MnAuCoNi5 in Pmmm; PBEsol; density of states within about 0.2 eV of the Fermi level: 1.186 states/eV per atom; spin polarisation near the Fermi level: -27.69 %; largest spin moment on one atom: 3.040 μB
Co₂MnPd in No. 99; r2SCAN; density of states within about 0.2 eV of the Fermi level: 0.584 states/eV per atom; mean Fermi velocity: 3.601 10⁵ m/s; spin polarisation near the Fermi level: -50.57 %; largest spin moment on one atom: 3.712 μB
CSi₁₁ in No. 146; LDA; bulk modulus: 106 GPa
Al₅As₂GaN₄ in No. 157; SevenNet-0 (machine-learned potential); lowest optical phonon at the zone centre (negative if imaginary): 106.7 cm⁻¹
Al₂B₃N₅ in No. 5, biaxially strained by -1.5% in the (001) plane; PET-OMAD-S (machine-learned potential); energy relative to the unstrained cell: 6.313 meV/atom; mean in-plane stress, positive in tension: -9.011 GPa
O₅SnW in No. 6, ε_[001] = +3.6%, uniaxial; PBEsol; lattice constant a: 3.786 Å; lattice constant b: 3.794 Å; lattice constant c: 6.976 Å; density: 6.473 g/cm³; mean distance to the nearest neighbour: 1.896 Å; shortest distance from O to its first shell of neighbours: 1.791 Å
PbSe₂Zn in No. 160, P = 4.5 GPa; PBEsol; change in volume: -9.275 %
PbTiCl3I3, sheet, -0.8% biaxial strain in its plane; HSEsol; calculated band gap: 2.21 eV
FeSi-type GeRu; B3LYP (remark: doubtful: the step to a band edge, which was taken from another method's bands, may not hold here); calculated smallest direct gap: 1.094 eV; vs experimental value: band gap = 0.15 eV (B20 cubic, ceramic, electrical resistivity)
AgBiCo₂O₄ in No. 129; PBE+U; lattice constant a: 7.287 Å; lattice constant c: 4.748 Å
GaInSb₂ in No. 156; PBEsol; density: 5.627 g/cm³; mean distance to the nearest neighbour: 2.698 Å; lattice constant a: 4.453 Å; lattice constant c: 7.356 Å; mean distance from the In site to its 4 nearest neighbours: 2.788 Å
Ga₂MnO₆Sn in No. 187; MS2; magnetic moment: 0.40 μB per atom